Calculated properties

With HSEsol, we obtain for NbS2Br2 (C2/m) a theoretical band-gap energy of 2.42 eV. With r2SCAN, we obtain for Mn₂UP₂ (No. 62) an atomic volume of 17.4 Å^3/atom. With HSE06, we obtain for SbSF (No. 26) a theoretical band-gap energy of 2.58 eV. Calculations on V3SiB4 (R-3m) with r2SCAN yield a crystal density of 4.94 g/cm3, an energy relative to competing phases of 122 meV atom⁻¹, an atomization energy per atom of 6.07 eV/atom and an electronic density of states at the Fermi level N(EF) of 0.41 per eV per atom. Calculations on NaSbF₆ (No. 225) with r2SCAN yield a shear modulus G of 11 GPa and a modulus of elasticity in tension of 28 GPa. With PBEsol, we obtain for Cu3Ti3S8 (R-3m) an atomic volume of 17.1 Å^3/atom. Calculations on Mg₄NdCaSb₄ (No. 164) with r²SCAN+rVV10 yield a ΔEf of -0.84 eV/atom. With r2SCAN, we obtain for MnRbN₂ (No. 227) a crystal density of 4.45 g/cm3, an energy relative to competing phases of 21 meV atom⁻¹, an atomization energy per atom of 3.73 eV/atom and an electronic density of states at the Fermi level N(EF) of 0.43 per eV per atom. Calculations on PbSbO₂I (No. 63) with vdW-DF-cx yield a crystal density of 7.57 g/cm3 and an energy relative to competing phases of -62 meV atom⁻¹. In experiments on AuAg3Te2 (cubic petzite, I4132), the band gap is 0.58 eV (powder, 300 K, UV-Vis-NIR diffuse reflectance). With HSE06, we obtain for AuAg₃Te₂ (No. 2) a theoretical band-gap energy of 0.47 eV. Calculations on SiO2 (Fd-3m) with r²SCAN0 yield a net magnetization of 0.00 Bohr magnetons per atom. Calculations on Co₂CaLiB₂ (No. 65) with r2SCAN yield a crystal density of 4.33 g/cm3, an energy relative to competing phases of 188 meV atom⁻¹, an atomization energy per atom of 4.32 eV/atom and an electronic density of states at the Fermi level N(EF) of 0.31 per eV per atom. With r2SCAN, we obtain for Na3Al(BO3)2 (P-3m1) a ΔEf of -2.51 eV/atom. With evGW0, we obtain for CaSO4 (P6222) a theoretical band-gap energy of 9.79 eV. Calculations on SnPbO₂ (No. 99) with DD-r²SCANH with spin-orbit coupling yield a theoretical band-gap energy of 1.14 eV. With r2SCAN, we obtain for RuRbO₄ (No. 88) a theoretical band-gap energy of 0.23 eV. Calculations on RhNbTi₂ (No. 123) with r2SCAN yield a crystal density of 7.59 g/cm3, an energy relative to competing phases of 50 meV atom⁻¹, an atomization energy per atom of 5.76 eV/atom and an electronic density of states at the Fermi level N(EF) of 1.02 per eV per atom. With r2SCAN, we obtain for Pt₂LaSi₂ (No. 139) a crystal density of 10.60 g/cm3, an energy relative to competing phases of 101 meV atom⁻¹, an atomization energy per atom of 6.01 eV/atom and an electronic density of states at the Fermi level N(EF) of 0.56 per eV per atom. Calculations on NaF (No. 160) with HSE06 yield a net magnetization of 0.00 Bohr magnetons per atom. Calculations on Th₃P₄ (No. 220) with r2SCAN yield a shear modulus G of 60 GPa and a modulus of elasticity in tension of 153 GPa. Calculations on BiMg₂I (No. 164) with HSE06 yield a theoretical minimum direct band gap of 1.38 eV. Calculations on AuKS₂ (No. 127) with r2SCAN yield an atomic volume of 24.8 Å^3/atom. With r²SCAN+U, we obtain for MnCuF₄ (No. 2) a maximum local moment m_max of 4.25 μB, a saturation magnetization of 0.68 T and a magnetic energy difference ΔE = E_other − EFM (lowest-energy other order) of -45 meV per magnetic atom. Calculations on Na₂KSb (No. 225) with r²SCAN+rVV10 yield an atomic volume of 28.2 Å^3/atom.